Calculated properties

According to r2SCAN+U, Cu1 F6 Fe1 Na1 [Pc, monoclinic] has a max. atomic moment of 4.03 μ_B, a volume magnetization μ_0M of 0.43 T and an energetic preference for ferromagnetism over the lowest-lying alternative ordering of -35 meV per magnetic atom.
In the lab, FeO (Fm-3m) shows an ordered moment of 4.03 μB (for Fe, for the composition Fe₀.₉₉O, at 8 K, by neutron diffraction, on a powder). At the r2SCAN+U level, ferrous oxide [Immm, orthorhombic] shows a max. atomic moment of 3.45 μ_B, a volume magnetization μ_0M of 0.00 T and an energetic preference for ferromagnetism over the lowest-lying alternative ordering of -53 meV per magnetic atom.
According to r²SCAN, LiMn2F6 [P42/mnm] has a max. atomic moment of 3.76 μ_B, a volume magnetization μ_0M of 1.03 T, a magnitude of the spin polarisation of the Fermi-level density of states of 100 % and an energetic preference for ferromagnetism over the lowest-lying alternative ordering of 8 meV per magnetic atom.
According to r2SCAN+U, Ca5Mn2O8 [Immm] has a max. atomic moment of 4.34 μ_B, a volume magnetization μ_0M of 0.00 T and an energetic preference for ferromagnetism over the lowest-lying alternative ordering of -1 meV per magnetic atom.
According to r²SCAN, Li6Mn4As5 [C2] has a max. atomic moment of 4.08 μ_B, a volume magnetization μ_0M of 0.39 T, a magnitude of the spin polarisation of the Fermi-level density of states of 100 % and an energetic preference for ferromagnetism over the lowest-lying alternative ordering of -156.6 meV per magnetic atom.
At the r²SCAN level, Co1 Ga7 Np1 [P4mm, tetragonal] shows a max. atomic moment of 3.43 μ_B, a volume magnetization μ_0M of 0.00 T, a magnitude of the spin polarisation of the Fermi-level density of states of 0.0 % and an energetic preference for ferromagnetism over the lowest-lying alternative ordering of -38 meV per magnetic atom.
At the r2SCAN+rVV10 level, Br3 Cr1 Rb1 [Pm-3m, cubic] shows a max. atomic moment of 3.64 μ_B, a volume magnetization μ_0M of 0.33 T, a magnitude of the spin polarisation of the Fermi-level density of states of 100 % and an energetic preference for ferromagnetism over the lowest-lying alternative ordering of 79.8 meV per magnetic atom.
At the r²SCAN level, WMn2B [I4/mcm] shows a max. atomic moment of 3.40 μ_B, a volume magnetization μ_0M of 0.00 T, a magnitude of the spin polarisation of the Fermi-level density of states of 0.0 % and an energetic preference for ferromagnetism over the lowest-lying alternative ordering of -223.7 meV per magnetic atom.
As measured, FeF3 (Fd-3m) has an ordered moment of 3.32 μB (for Fe, by neutron scattering). As measured, FeF3 (R-3c) has a saturation magnetisation of 0.004 T (300 K). According to PBE+U, FeF3 [Immm] has a max. atomic moment of 3.72 μ_B, a volume magnetization μ_0M of 0.00 T and an energetic preference for ferromagnetism over the lowest-lying alternative ordering of -10 meV per magnetic atom.
According to r²SCAN, C1 N3 U5 [R3m, rhombohedral] (remark: the magnetic order is undecided) has a max. atomic moment of 1.73 μ_B, a volume magnetization μ_0M of 0.00 T, a magnitude of the spin polarisation of the Fermi-level density of states of 0.0 % and an energetic preference for ferromagnetism over the lowest-lying alternative ordering of -4 meV per magnetic atom.
According to r²SCAN, Ge3 Mn2 Ni3 [P6_3/mcm, hexagonal] has a max. atomic moment of 3.69 μ_B, a volume magnetization μ_0M of 0.82 T, a magnitude of the spin polarisation of the Fermi-level density of states of 11 % and an energetic preference for ferromagnetism over the lowest-lying alternative ordering of 25 meV per magnetic atom.
According to r2SCAN+rVV10, GdHCl [R-3m] has a max. atomic moment of 6.90 μ_B, a volume magnetization μ_0M of 0.00 T, a magnitude of the spin polarisation of the Fermi-level density of states of 0.0 % and an energetic preference for ferromagnetism over the lowest-lying alternative ordering of -25 meV per magnetic atom.